Computed values

delafossite CuGaO2 [R-3m], (11-20) surface, 8.9 Å film | LDA | ionization potential 5.15 eV
wurtzite indium(III) phosphide [P6₃mc, No. 186], (112̄0) surface, thickness t = 8.4 Å | GGA-PBE | ionization potential 5.39 eV [lab value: InP (F-43m): ionisation energy = 5.7 eV (sum of gap and electron affinity)]
ScSbSeTe2 [R3m], sheet, 3 layers | r2SCAN+D3(BJ) (remark: doubtful) | ionization potential 4.05 eV
rutile stannic oxide, (001) surface, thickness t = 8.0 Å | GGA-PBEsol | ionization potential 6.47 eV [lab value: SnO2 (P42/mnm): ionisation energy = 8.6 eV]
ordered ZnS₀.₅Te₀.₅ [P3m1, No. 156], (112̄0) surface, thickness t = 6.1 Å | revPBE | ionization potential 5.48 eV
Ga1 In1 Se1 Te1 [P3m1, No. 156], sheet, number of layers: 2 | HSE06@PBE (remark: doubtful) | ionization potential 5.61 eV
gallium niobate [C2/m, No. 12], (100) surface, thickness t = 6.0 Å | HSE06@PBE | ionization potential 8.75 eV
WMoS2Se2 [Pm], sheet, 1 layer | HSE06@PBE (remark: doubtful) | ionization potential 6.03 eV
3R-tungsten disulphide [R3m, No. 160], sheet, number of layers: 2 | HSE06 (remark: doubtful) | ionization potential 5.62 eV [lab value: WS2 (R3m): ionisation energy = 5.74 eV (film, 1 layer)]
PbCdTe2 [R-3m], (11-20) surface, 4.4 Å film | GGA-PBE | ionization potential 4.84 eV
zinc-blende ScN [F-43m], (110) surface, 5.1 Å film | r2SCAN+rVV10 | ionization potential 3.61 eV
karrooite (magnesium dititanate), (001) surface, thickness t = 15.2 Å | GGA-PBE | ionization potential 6.11 eV
Pd1 Pt1 Se4 [P2₁/c, No. 14], (010) surface, thickness t = 8.9 Å | GGA-PBE | ionization potential 4.73 eV
Sb2 Sn1 Te4 [R3̄m, No. 166], sheet, 1 ML | HSE06 | ionization potential 5.06 eV
Al5P2As2Sb [Imm2], (010) surface, 6.0 Å film | r²SCAN | ionization potential 5.04 eV
Ba2 Te3 [I4₁md, No. 109], (110) surface, thickness t = 9.4 Å | WC | ionization potential 4.28 eV
cubic gallium(III) phosphide, (110) surface, thickness t = 7.7 Å | r²SCAN | ionization potential 5.64 eV [lab value: ionisation energy = 5.98 eV (single crystal, (110) face, 1x1 surface)]
GaTe [R3m], sheet, 3 layers | rSCAN (remark: doubtful) | ionization potential 5.02 eV [lab value: GaTe (C2/m): ionisation energy = 4.95 eV]
InBP2 [R3m], (11-20) surface, 9.1 Å film | GGA-PBEsol | ionization potential 4.77 eV
β-CdH₂O₂, sheet, number of layers: 3 | LDA | ionization potential 4.44 eV
Zr4S4TeSe3, sheet | HSE06 (remark: doubtful) | ionization potential 5.76 eV
Sr2SeS [P4/mmm], (110) surface, 15.5 Å film | r²SCAN | ionization potential 4.76 eV
4H-silicon carbide, (101̄0) surface, H-terminated 5.3 Å slab | LDA | ionization potential 5.26 eV
InAl2As3 [Imm2], (010) surface, 12.4 Å film | RPBE+D3 | ionization potential 4.93 eV
HfSiO4 [P63mc], (10-10) surface, 5.1 Å film | revTPSS | ionization potential 7.65 eV
ordered Ga₀.₅Al₀.₅As [C2, No. 5], (100) surface, thickness t = 20.3 Å | GGA-PBE | ionization potential 5.12 eV
I1 K1 Mg1 Ni1 O6 [P312, No. 149], (112̄0) surface, thickness t = 10.4 Å | HSE06 | ionization potential 7.13 eV
tin(IV) sulfide [I4̄2d, No. 122], (110) surface, thickness t = 6.1 Å | GGA-PBEsol | ionization potential 6.47 eV [lab value: SnS2 (P-3m1): ionisation energy = 6.44 eV (single crystal, 300 K, slight surface contamination, possible band bending, XPS)]
In4GaP5 [R3m], (11-20) surface, 4.2 Å film | r²SCAN | ionization potential 5.69 eV
Cd1 Mg1 O6 Zn4 [Cm, No. 8], (010) surface, thickness t = 15.1 Å | GGA-PBE | ionization potential 6.31 eV
BiSbO4 [Cmmm], (010) surface, 3.7 Å film | GGA-PBE | ionization potential 6.17 eV
ordered Mg₀.₅Zn₀.₅O [Pmc2₁, No. 26], (010) surface, thickness t = 11.2 Å | HSE06@PBE | ionization potential 6.52 eV